Compound & Symmetry & Theory & Remark & Result & lab value \\
\hline
Na4CdH6 & Cc & r2SCAN & - & field gradient Vzz (Cd) -4.40 ×10²¹ V/m²; field gradient's asymmetry (Cd) 0.98 & - \\
Ba$_{2}$Cu$_{2}$Ga & R-3m, no. 166 & r²SCAN+rVV10 & - & field gradient Vzz (Ba) -8.33 ×10²¹ V/m²; field gradient's asymmetry (Ba) 0.00; quadrupole coupling size (Ba) 47.5 MHz; highest NQR line (Ba) 23.8 MHz; field gradient Vzz (Cu) 6.70 ×10²¹ V/m²; field gradient's asymmetry (Cu) 0.00 & - \\
CsTmCdTe$_{3}$ & Cmcm, no. 63 & r²SCAN+rVV10 & - & volume 36.3 Å³ per atom & volume 36.54 Å³/atom (293 K, diffraction) \\
K2Ca2WO6 & C2/m & r²SCAN shifted to the HSE06 gap & - & onset of direct absorption at 1 per μm 5.28 eV; theoretical onset above band gap 0.34 eV; onset of direct absorption at 10 per μm 5.47 eV; direct absorption at 589 nm 0.00 per μm; efficiency of an ideal solar cell 0.5 μm thick by direct absorption 0.0 % & - \\
Ac$_{2}$Fe$_{3}$CoSi$_{4}$ & P-4m2, no. 115 & r2SCAN & - & formation energy -0.42 eV per atom & - \\
Fr$_{4}$AmO$_{4}$ & C2/m, no. 12 & r²SCAN+rVV10 & - & mean Bader charge (Fr) 0.77 e; mean Bader charge (Am) 2.23 e; mean Bader charge (O) -1.32 e & - \\
β-CeS$_{2}$ & - & r2SCAN & - & site moments (Ce) 0.98 μB & - \\
C$_{24}$H$_{18}$BrCo$_{2}$KO$_{8}$ & P-1, no. 2 & r²SCAN+rVV10 & - & electron mass (at 6° from [11−1]) 1.0 m_e; electron mass (at 16° from [1−10]) 4.9 m_e; electron mass (at 12° from [111]) 12 m_e & - \\
Ba$_{2}$PtSe & P4/mmm, no. 123 & r²SCAN+rVV10 shifted to the HSE06 gap & - & refractive index at 589 nm (across c) 3.33; refractive index at 589 nm (along c) 3.41 & - \\
PtCuAu$_{2}$ & P4/mmm, no. 123 & r2SCAN & - & resistivity times mean free path along worst axis 9.19 ×10⁻¹⁶ Ω m² & - \\
Pt$_{2}$CuGa$_{3}$ & R-3c, no. 167 & r2SCAN & - & states at the Fermi level 0.30 per eV per atom & - \\
Na$_{3}$TmBi$_{2}$S$_{6}$ & C2/m, no. 12 & HSE06 & 4f levels left out & theoretical least direct gap 2.92 eV & - \\